formula & space group & case & functional & result & expt. \\
\hline
Al₃BaSi & I4mm, No. 107 & - & r2SCAN & density 3.64 g/cm³; energy above competing phases 49 meV/atom; cohesive energy 3.77 eV/atom; states at Fermi level 0.31 per eV per atom & - \\
Hg₆ZrCa & Fm3̄m, No. 225 & - & PBEsol with the coupling to phonons & Sommerfeld coefficient γ 27.47 mJ/(mol K²) & - \\
MoZnO₄ & P2/c, No. 13 & - & r2SCAN & volume 10.9 Å³ per atom & MoZnO4 (P-1): volume = 14.27 Å³/atom (diffraction) \\
GaSbO₄ & Cmmm, No. 65 & - & r²SCAN+rVV10 with independent particles and HSE06's gap, at long wavelengths & long-wave birefringence by independent particles 0.091; long-wave refractive index by independent particles 1.94 & - \\
AlBeNaN₂ & P2/m, No. 10 & - & r2SCAN & volume 10.2 Å³ per atom & - \\
RbC8 & P6/mmm & - & r2SCAN & magnetic moment 0.00 μB per atom & - \\
PdLa₂BaO₅ & P4/mbm, No. 127 & - & r2SCAN & volume 15.7 Å³ per atom & - \\
AlNb₂O₁₄P₃ & P1, No. 1 & - & r2SCAN & electronic permittivity 2.58; lowest optical vibration at Γ 50 cm⁻¹; highest vibration at Γ, with the longitudinal shift 1239 cm⁻¹ & - \\
Zr₂Sb & I4/mmm, No. 139 & - & r2SCAN & formation energy -0.74 eV per atom & - \\
Ag₃RbTe₂ & C2/m, No. 12 & - & HSE06 & computed band gap 0.95 eV & - \\
TcReTa₂ & Fm3̄m, No. 225 & - & PBEsol & phonon-limited resistivity at 300 K along the best direction 3.94 μΩ cm; ratio of the highest to the lowest resistivity by direction 1.00; phonon-limited resistivity at 77 K by Ziman's formula 0.51 μΩ cm; rise of the phonon-limited resistivity with temperature at 300 K 0.372 % per K; Drude lifetime of the electrons at 300 K 43.5 fs; plasma energy in PBEsol 5.34 eV & - \\
Mg₃Sb & P3̄m1, No. 164 & without spin polarization & r2SCAN & volume 25.4 Å³ per atom & - \\